Computed values

RPBE run on In4Se3S (Pm) finished: directionally averaged hole effective mass (harmonic mean) = 0.187 mₑ
GGA-PBE run on Ga3AlO6 (Cm), neutral O vacancy (site 4 of 6), 30-atom cell, from the pure elements (remark: doubtful: it includes the strain energy of another functional's geometry) finished: formation enthalpy = 4.25 eV
PET-OMAD-S+D3(BJ) (machine-learned potential) run on monoclinic LaYGeI2 (P2/m) finished: K0 = 31 GPa
LDA run on rhombohedral TiVO3 (R3c), neutral O_{i}, 40-atom supercell finished: max. displacement of host atoms = 1.081 angstrom
MACE-MPA-0 (machine-learned potential) run on rhombohedral Ga2NAs (R3m), C_{N}, 1 out of 7 finished: ΔE_sub = 1.55 eV
GGA-PBE run on orthorhombic ordered Sn0.25Si0.75O2 (Cmmm), neutral V_{O} (next to 1 O, 2 Si and 1 Sn), 24-atom supercell finished: average displacement of first-nearest-neighbor atoms away from the defect site = -0.223 angstrom, max. displacement of host atoms = 0.801 angstrom
GGA-PBE run on tetragonal TiNbRu2(110) surface (P4/mmm), 4.3 Å thick (remark: doubtful) finished: density of states within about 0.2 eV of the Fermi energy = 0.837 states/eV per atom
r²SCAN run on orthorhombic AgCuAl(100) surface (Imm2), 4.5 Å thick finished: mean nearest-neighbor separation = 2.567 angstrom, slab thickness between the outermost nuclei = 3.164 angstrom, shortest interatomic contact = 2.489 angstrom
GGA-PBE run on monoclinic GaAl2InO6 (Cm) finished: theoretical band gap Eg = 2.18 eV
r2SCAN+rVV10 run on rhombohedral GeBi2Te4 (R3m), 2D sheet, 2-layer slab (remark: doubtful) finished: CBM depth below vacuum = 4.22 eV
PBE+D4 run on orthorhombic Au3Bi(001) surface (Pmmn), 12.3 Å thick finished: E_vac − EF = 4.21 eV
LDA run on orthorhombic TiSnF8 (Cmmm), Bi_{Ti}, 1 out of 4 (remark: doubtful: it includes the strain energy of another functional's geometry) finished: ΔE_sub = 8.68 eV
GGA-PBEsol run on cubic trisilver phosphate (Ag3PO4) (P-43n), neutral H_{i}, 32-atom supercell finished: max. displacement of host atoms = 0.280 angstrom
GGA-PBE run on L11 PtPd(11-20) surface (R-3m), 9.6 Å thick finished: density of states within about 0.2 eV of the Fermi energy = 1.859 states/eV per atom
EAM (force field) run on W2Mo5 (C2/m), (001) surface, 5.2 Å film finished: specific surface energy = 2.59 J/m^2
PET-OMat-S (machine-learned potential) run on hexagonal ordered Hf0.5Ti0.5N (P-6m2), neutral V_{Hf}, 36-atom supercell, referenced to the pure elements finished: formation enthalpy = 3.33 eV
LDA run on epsilon-Ti2N (P42/mnm), neutral N vacancy, 24-atom cell, Ti-rich (remark: doubtful: it includes the strain energy of another functional's geometry) finished: formation enthalpy = 0.38 eV
GGA-PBE run on TiSi2-type titanium digermanide(010) surface, 6.4 Å thick finished: density of states within about 0.2 eV of the Fermi energy = 0.508 states/eV per atom
GGA-PBEsol run on InGa2NAs2 (P3m1), neutral In-on-Ga antisite (next to 4 As), 24-atom cell finished: average displacement of first-nearest-neighbor atoms away from the defect site = 0.120 angstrom, max. displacement of host atoms = 0.174 angstrom
r²SCAN run on chalcopyrite magnesium silicon nitride finished: theoretical widest DOS gap near the Fermi level EF = 4.051 eV, theoretical HOMO-LUMO gap = 4.051 eV [expt.: MgSiN2 (wurtzite-type superstructure, orthorhombic, Pna21): band gap 5.6 eV (powder, X-ray absorption and emission spectroscopy)]
GGA-PBEsol run on filled skutterudite LaFe4Sb12 (remark: doubtful: the smearing may have much effect on the result) finished: spin polarization near EF = -45.12 %, largest atomic spin magnetic moment = 0.362 μ_B
GGA-PBEsol run on hexagonal boron nitride (BN) (P-6m2), neutral Li_{i}, 48-atom supercell (remark: doubtful) finished: cell spin magnetic moment = 0.966 μ_B, largest atomic spin magnetic moment = 0.406 μ_B
GFN1-xTB (tight binding) run on trigonal InAlGa4As6 (P3m1) finished: Γ-point frequency of the computational cell's topmost phonon branch = 337.1 cm⁻¹, ΔH_mix relative to InGa5As6 (P3m1) and InAl5As6 (P3m1) = -24.64 meV/atom
MACE-MPA-0 (machine-learned potential) run on monoclinic ScInSi2O7 (C2), neutral Sc_{i}, 33-atom supercell, referenced to the pure elements finished: formation enthalpy = 0.27 eV
GGA-PBE run on Pt2Mo-type VNi2 (Immm), (001) surface, 15.0 Å film finished: specific surface energy = 2.93 J/m^2
HSE run on monoclinic BiSb3Te6 (Cm), neutral O_{i}, 30-atom supercell finished: theoretical widest DOS gap near the Fermi level EF = 0.385 eV, theoretical HOMO-LUMO gap = 0.385 eV [expt.: undoped BiSb3Te6 (alloy, R-3m): band gap 0.17 eV (FTIR absorption edge)]
r²SCAN run on GeSb2Te4 (R-3m), neutral Ge-on-Te antisite (next to 3 Sb and 3 Te), 28-atom cell finished: average displacement of first-nearest-neighbor atoms away from the defect site = -0.185 angstrom, max. displacement of host atoms = 0.428 angstrom
MACE-MPA-0+D3(BJ) (machine-learned potential) run on MoSTe (Cm) finished: average volume per atom = 21.6 Å3/atom
PBE0@PBE run on CdZnSe2 (Cm), (010) surface, 4.1 Å film finished: theoretical band gap Eg = 4.02 eV [expt.: bulk CdZnSe2 (alloy, F-43m): band gap 2.1 eV (experimental value quoted from Adachi's 2009 compilation)]
PET-OMat-S (machine-learned potential) run on tetragonal CoPtNi (P4/nmm) finished: average volume per atom = 12.6 Å3/atom
WC run on tetragonal NbWO4 (P-42_1m) (remark: doubtful: it includes the strain energy of another functional's geometry) finished: enthalpy of formation = -2.30 eV per atom
MACE-MPA-0 (machine-learned potential) run on hexagonal tungsten monophosphide (WP) (P-6m2), neutral V_{W}, in the tungsten-rich limit, using a cell of 36 atoms finished: formation enthalpy = 1.01 eV